Calculated properties

compound; symmetry; system; functional; remark; result; lab value
Ni9Cu3Ge4Si2; P-62m, No. 189; -; DFT (r2SCAN); -; volume 11.6 Å³ per atom; -
Sr2CuRuO6; P4/mbm, No. 127; -; DFT (r2SCAN); -; volume 11.8 Å³ per atom; -
Ra2SnO4; I4/mmm, No. 139; -; DFT (r2SCAN); -; net magnetic moment 0.00 μB per atom; -
Ba2MgH2O2; I4/mmm, No. 139; K-for-Ba substitution (K_Ba); derived from HSE06, and from the study of a defect (r2SCAN, against HSE06's band edges); -; distance of the dopant's acceptor level from the nearer band edge 2.05 eV; -
SrCu2ThS4; P2/m, No. 10; neutral S vacancy (V_S); DFT (r2SCAN); -; change of the net moment by a vacancy 0.00 μB; -
Be2GaSi2N5; C222_1, No. 20; -; hybrid DFT (HSE06); -; "theoretical least direct gap 4.81 eV; theoretical band gap with spin-orbit coupling 4.75 eV"; -
YScO3 (yttrium scandate); Pnma, No. 62; (121) face; DFT (r2SCAN); -; ionization potential 6.41 eV; -
BeZr4Ta2Br12; P-1; (10-3) surface; r2SCAN+rVV10; -; surface energy 0.26 J/m²; -
TiW2N4; Pnnm, No. 58; -; DFT (r2SCAN); -; net magnetic moment 0.00 μB per atom; -
LiMg2V4B10F2; R-3m, No. 166; no spin; DFT (r2SCAN); -; "density 4.14 g/cm³; cohesive energy 5.65 eV/atom; states at Fermi level 0.456 per eV per atom"; -
Na3SrNb4O12; R-3c, No. 167; -; DFT (r2SCAN); -; net magnetic moment 0.00 μB per atom; -
Zn4ReN5; I-4; -; hybrid DFT (HSE06); -; volume 12.3 Å³ per atom; -
perovskite cesium calcium hydride; -; -; G0W0 with spin-orbit coupling; -; theoretical band gap 5.83 eV; -
CdRe2O8 (cadmium perrhenate); Pa-3, No. 205; -; hybrid DFT (HSE06); -; volume 18.9 Å³ per atom; -
SrCd2As2; Pnma, No. 62; -; r2SCAN+rVV10; -; volume 25.6 Å³ per atom; -
cubic boron arsenide; -; face: (0 0 1); r2SCAN+rVV10; -; "surface energy of the lowest termination of (001) 1.12 J/m²; work function of the lowest termination of (001) 3.74 eV"; -
magnesium aluminate spinel; Fd-3m, No. 227; -; hybrid DFT (HSE06); without LO-TO splitting; highest zone-center phonon frequency 774 cm⁻¹; highest zone-centre phonon = 768 cm⁻¹ (cubic spinel, single crystal, confocal Raman)
Ti47NiBeGe47; Pm, No. 6; -; DFT (r2SCAN); -; net magnetic moment 0.00 μB per atom; -
Sr3MgBe5As6; P31m; -; r2SCANh; -; theoretical band gap 1.48 eV; -
PbInCl3; Pnma, No. 62; -; hybrid DFT (HSE06); -; theoretical least direct gap 3.28 eV; -
Sr3Ta4O12F2; R-3m, No. 166; -; DFT (r2SCAN); -; bulk modulus 145 GPa; -
Cu5AuGe5BO18; P1, No. 1; -; r2SCAN+U; -; "density 3.96 g/cm³; energy above competing phases 77 meV/atom"; -
Ag3F; P6_3/mcm, No. 193; -; r2SCAN+D3; -; formation energy -0.51 eV per atom; -
Li2La8Si6O24(O2); P3, No. 143; -; DFT (r2SCAN); -; "depth of the self-trapped hole's level 2.83 eV; hole self-trapping energy 1.39 eV"; -